Compound	Space group	Functional	Remark	Result	experiment
Cu(111)/BaMg2Bi2(0001) stack	-	r2SCAN+rVV10 with HSE06 band edges	this method failed a lab check: a barrier's change between two metals on one substrate	electron Schottky barrier 0.195 eV	-
C2/m Ni3Sn4(001) on F-43m InSb(110)	-	r2SCAN+rVV10 with HSE06 band edges	this method failed a lab check: a barrier's change between two metals on one substrate	electron Schottky barrier -0.0755 eV; hole Schottky barrier 0.164 eV	-
HfO2–Fe3Os interface	-	r2SCAN	a learned potential made the glass; this method failed a lab check: effective work function on HfO₂	EWF 4.27 eV	-
I-4 ZnGa2Te4(001) on I-42d AgGaSe2(101)	-	r2SCAN+rVV10 with HSE06 band edges	-	Ev(ZnGa2Te4) - Ev(AgGaSe2) 0.329 eV; Ec(ZnGa2Te4) - Ec(AgGaSe2) 0.479 eV	-
CdCN2(01-12) on a monoclinic BiVO4(010) substrate	-	r2SCAN+rVV10 with HSE06 band edges	-	Ev(CdCN2) - Ev(BiVO4) 1.41 eV; Ec(CdCN2) - Ec(BiVO4) 1.87 eV	-
YCuO2(11-22) on a CuInTe2(001) substrate	-	r2SCAN+rVV10 with HSE06 band edges	-	Ev(YCuO2) - Ev(CuInTe2) -1.30 eV; Ec(YCuO2) - Ec(CuInTe2) 1.80 eV	-
ordered Cd0.25Zn0.75Se	#215	HSE06	-	theoretical band gap Eg 2.1 eV	Cd0.25Zn0.75Se (alloy, F-43m): band gap 2.46 eV (film, 15 K, photoluminescence)
Au(100)/monolayer GeSe contact	-	r2SCAN+rVV10 with HSE06 band edges	this method failed a lab check: a barrier's change between two contacts, against spectra	electron Schottky barrier 0.957 eV; hole Schottky barrier 0.913 eV	-
I4/mmm NbGa3(112) on P63/mcm Ti5Si3(10-10)	-	r2SCAN+rVV10	-	separation work 3.64 J m⁻²; d_min (film–substrate) 2.49 Å; work function difference (NbGa3 minus Ti5Si3) 0.734 eV	-
vertical CaFI/MgPSe3 heterostructure of monolayers	-	r2SCAN+rVV10 with HSE06 band edges	this method failed a lab check: barrier for holes	Ev(MgPSe3) - Ev(CaFI) 0.450 eV	-
film of Ni2Si(101) on CaZn2As2(0001)	-	r2SCAN+rVV10	-	d_min (film–substrate) 2.34 Å; dipole-induced potential shift at the interface 0.837 eV	-
film of Sr2SnS4(010) on orthorhombic BaTiO3(010)	-	r2SCAN+rVV10	-	separation work 1.04 J m⁻²; d_min (film–substrate) 2.42 Å; dipole-induced potential shift at the interface 0.00112 eV	-